Computed values

RPBE predicts that SiGe in P6̄m2, #187 has a calculated minimum direct band gap of 0.363 eV.
PBEsol predicts that a 2D form of InSe (indium monoselenide) (+4% uniaxial strain along a shortest lattice vector, other dimensions held) has a calculated minimum direct band gap of 1.783 eV.
LDA predicts that Se5S in P1 (+2% uniaxial strain along [001], other dimensions held) has a calculated minimum direct band gap of 1.030 eV.
HSE06@PBE predicts that CdSn₃O₄ in P4mm, #99 has a calculated minimum direct band gap of 1.804 eV.
rev-vdW-DF2 predicts that Pt₃SeS₅ in P3m1, #156 (-1.5% biaxial strain in the (0001) plane) (remark: doubtful) has a calculated minimum direct band gap of 0.668 eV.
WC gives InCuS₂ in P3m1, #156 a calculated minimum direct band gap of 0.382 eV. When InCuS2 (chalcopyrite, I-42d) is measured, the band gap is 1.53 eV (300 K).
GLLB-SC predicts that GaAl₂InO₆ in R3, #146 (+0.75% shear strain between [1-100] and [0001]) has a calculated minimum direct band gap of 5.843 eV.
vdW-DF-cx gives In₄AlP₅ in R3m, #160 a calculated minimum direct band gap of 1.067 eV. Experiment gives Al0.2In0.8P (P63mc) a band gap of 1.8 eV (nanostructure, 300 K, broad cathodoluminescence peak assigned to the shell).
HSE06@PBE predicts that wurtzite zinc(II) oxide has a calculated minimum direct band gap of 2.457 eV. In the lab, it shows a band gap of 3.2 eV (wurtzite).
HSE06@PBE predicts that a 2D form of Al₅Ga₃Te₄Se₄ has a calculated minimum direct band gap of 1.921 eV.
LDA gives wurtzite AlAs in P63mc (+1.5% uniaxial strain along [1-100]) a calculated minimum direct band gap of 1.573 eV. In the lab, unstrained AlAs (zincblende, F-43m) shows a smallest direct gap of 3.03 eV (300 K, excitonic gap, photoluminescence).
PBEsol gives CdHgS₂ in P4̄m2, #115 a calculated minimum direct band gap of 0.188 eV.
HSE06@PBE predicts that AlGa₂P₃ in Imm2, #44 has a calculated minimum direct band gap of 2.687 eV.
GW (G0W0 from PBE) gives GaAlN2 in R-3m a calculated minimum direct band gap of 4.184 eV.
r²SCAN+rVV10 predicts that Al₂TeSe in R3m, #160 has a calculated minimum direct band gap of 1.764 eV.
HSE06@PBE predicts that Li₂TaNbO₆ in R3, #146 (+4.5% uniaxial strain along [1-100]) has a calculated minimum direct band gap of 5.307 eV.
LDA predicts that Cu₂InAlO₄ in P3̄m1, #164 (+1.6% biaxial strain in the (0001) plane, other dimensions held) has a calculated minimum direct band gap of 1.229 eV.
r2SCAN gives WS₂ (tungsten disulphide) in P6₃/mmc, #194 (+1% uniaxial strain along [11-20]) a calculated minimum direct band gap of 1.901 eV. As measured, unstrained WS2 (P63/mmc) has a smallest direct gap of 1.97 eV (spectroscopic ellipsometry).
LDA (VWN) gives 2H-gallium(II) sulfide (+3% biaxial strain in the (0001) plane) a calculated minimum direct band gap of 0.730 eV. In experiments on unstrained GaS (P63/mmc), the smallest direct gap is 2.8 eV (298 K, approximate one-photon absorption edge).
GW (G0W0 from PBE) gives BaAlGeH in P3m1 (-2.25% uniaxial strain along [0001]) a calculated minimum direct band gap of 1.413 eV.
PBE gives Cd3STe2 in Cm (+2.4% biaxial strain in the (001) plane, other dimensions held) a calculated minimum direct band gap of 0.201 eV.
rSCAN predicts that K₂SeBr₆ (potassium hexabromoselenate) in Fm3̄m, #225 (-1% uniaxial strain along [110]) has a calculated minimum direct band gap of 2.178 eV.
r²SCAN+D3(BJ) gives zincblende indium(III) phosphide in F4̄3m, #216 a calculated minimum direct band gap of 1.107 eV. In experiments on it, the band gap is 1.34 eV (zinc blende, 300 K).
PBE+rVV10L predicts that PbAl₂ZrO₆ in I4̄2m, #121 (at 20 GPa) has a calculated minimum direct band gap of 2.598 eV.
WC predicts that SnGeSSe in R3m, #160 has a calculated minimum direct band gap of 0.356 eV.
PBE0 predicts that GeSiC₂ in P3m1, #156 has a calculated minimum direct band gap of 4.868 eV.
vdW-DF-cx gives W₄S₅Se₃ in P3m1, #156 (-0.5% biaxial strain in the (0001) plane) a calculated minimum direct band gap of 1.050 eV.
PW91 predicts that wurtzite zinc sulphide has a calculated minimum direct band gap of 2.184 eV. As measured, it has a band gap of 3.91 eV (2H, 2 K, gap at Gamma).
LDA gives Cd2GeSiO6 in R3 a calculated minimum direct band gap of 1.809 eV.
PBEsol gives YSc₂Al₂N₅ in R3m, #160 (at 6 GPa) a calculated minimum direct band gap of 1.191 eV.
r2SCAN gives PbPdO2 in Imma (+0.75% uniaxial strain along [001]) (remark: doubtful: the gap is so narrow that the bands may be crossed or inverted) a calculated minimum direct band gap of 0.662 eV.
PBE0@PBE predicts that Si2CO6 in C222 has a calculated minimum direct band gap of 8.902 eV.